Simulation summary

magnesium tin telluride (MgSnTe2) (P4/mmm) / DFT (PBE) / polycrystalline shear modulus in the Voigt-Reuss-Hill approximation 25.67 GPa / aggregate Young's modulus Y (VRH) 64.19 GPa / elastic stiffness constant C11 76.86 GPa / elastic stiffness constant C12 39.87 GPa / elastic stiffness constant C13 12.18 GPa / elastic stiffness constant C33 103.8 GPa
chalcopyrite CuInSe2 (I-42d) / DFT (PBEsol) / volume per atom 24.1 Å^3/atom [experimental value: volume 24.30 Å³/atom (293 K, diffraction)]
cesium vanadium sulfide (Cs4V2S5) (Cm), -0.8% biaxial strain in the (010) plane / DFT (PBEsol) / maximum spin magnetic moment on a single atom 1.416 μB / E_strained − E_unstrained 0.218 meV atom⁻¹ / average of the two in-plane principal stresses (tension taken as positive) -0.145 GPa
ordered Ge0.75Si0.25 (C2/m), +1.6% biaxial strain in the (100) plane / r2SCAN meta-GGA / volume per atom 22.7 Å^3/atom
Cd2SeSO8 (Amm2), -0.8% biaxial strain in the (001) plane / DFT (PBE) / volume per atom 14.4 Å^3/atom
GeHfO4 (Cmmm) / DFT (PBEsol) (remark: without LO-TO splitting) / highest phonon wavenumber at q = 0 (without LO–TO splitting) 800 cm⁻¹
intermetallic CoAl2 (P-3m1) / DFT (PBE) / net magnetization 0.18 μ_B/atom
GaAlNP (Pmm2) / DFT (PBE) / DOS(EF) 0.026 states/eV per atom / polycrystalline shear modulus in the Voigt-Reuss-Hill approximation 65.50 GPa / aggregate Young's modulus Y (VRH) 164.6 GPa
ZrNBr, 2D sheet, -2% biaxial strain in its plane / DFT-LDA / mh* (harmonic average over directions) 1.558 m_e / E_strained − E_unstrained 12.03 meV atom⁻¹ / mean in-plane stress (σxx + σyy)/2 (negative in compression) -5.432 N/m
magnesium cadmium tin oxide (MgCdSn2O6) (R3), +2% biaxial strain in the (0001) plane / rSCAN (remark: doubtful) / mh* (harmonic average over directions) 2.261 m_e
cubic perovskite SrTiO3 / HSEsol / calculated energy band gap 3.23 eV [experimental value: band gap 3.2 eV (powder, photoelectrochemical photocurrent spectrum)]
BaSrTiSnO6 (Pmmm), +2.4% biaxial strain in the (100) plane / DFT-LDA / electron effective mass 0.40 m_e
LaAs3O9 (C2221) / SevenNet-l3i5 (machine-learned potential) / polycrystalline shear modulus in the Voigt-Reuss-Hill approximation 19.52 GPa / aggregate Young's modulus Y (VRH) 51.82 GPa / VRH Poisson's ratio 0.327 / longitudinal sound speed in the polycrystalline material 4.365 km/s / isotropic aggregate VS 2.212 km/s / ΘD (elastic) 291.4 K
barium yttrium niobium oxide (Ba2YNbO6) (Fm-3m) / DFT (PBE) / K0 135 GPa
ZrTiGe4O12 (C2), +1.2% shear strain between [001] and [010] / DFT (PBE) (remark: doubtful) / shortest Ge–neighbor distance in the first coordination shell 1.761 Å
L12 FeNi3 (Pm-3m) / DFT (PBEsol) / lowest optical-branch frequency at the BZ center (negative for an imaginary mode) 210.6 cm⁻¹
cinnabar (HgS) (P3221) / r2SCAN+D3(BJ) / mh* (harmonic average over directions) 1.004 m_e
strontium calcium hafnium oxide (Sr2CaHf2O7) (I4mm) / DFT (PBE) / calculated smallest direct gap 3.881 eV
intermetallic VPtNi (C2/c), +1.2% biaxial strain in the (001) plane / SevenNet-0 (machine-learned potential) / volume per atom 13.2 Å^3/atom
Mg2SnSiN4 (C2) / MACE-MPA-0 (machine-learned potential) / ΔHf -0.77 eV atom⁻¹
V (Im-3m), at 20 GPa / EAM (force field) / volume per atom 12.7 Å^3/atom [experimental value: V (Im-3m) at ambient pressure: volume 13.82 Å³/atom (diffraction)]
Sr2SeSO6 (Pm) / HSE06@PBE / calculated smallest direct gap 5.226 eV
AuCu2Co (F-43m) / rVV10 / net magnetization 0.40 μ_B/atom
Cd2As2O7 (Fd-3m), on the lattice of Cd2Sb2O7 / DFT (PBEsol) / density of electronic states g(E) within roughly 0.4 eV on either side of the Fermi level 0.164 states/eV per atom
ordered Na2S0.5Se0.5 (Amm2) / PW91 / mh* (harmonic average over directions) 0.491 m_e
LaIrSi3 (I4mm), -1.5% biaxial strain in the (110) plane / r2SCAN meta-GGA / volume per atom 17.8 Å^3/atom [experimental value: unstrained LaIrSi3 (I4mm): volume 17.99 Å³/atom (diffraction)]
wurtzite AlSb / DFT (PBE) / volume per atom 30.2 Å^3/atom [experimental value: AlSb (F-43m): volume 28.86 Å³/atom (diffraction)]
ScInGe2Al2O8 (Pm), at 3 GPa / DFT (PBE) (remark: doubtful) / electron effective mass 0.94 m_e
WMoGe2Si2 (Amm2), -0.5% biaxial strain in the (001) plane / DFT (PBE) / volume per atom 14.4 Å^3/atom
Sn2CN4 (Aea2) / RPBE / electron effective mass 0.60 m_e
VMnSi3 (Cmcm) / DFT (PBE) / lattice parameter a 2.636 Å / cell parameter along the b axis 25.01 Å / lattice parameter c 4.163 Å
α-LiH2N, +0.75% shear strain between [001] and [110] / DFT (PBEsol) (remark: doubtful) / mh* (harmonic average over directions) 4.054 m_e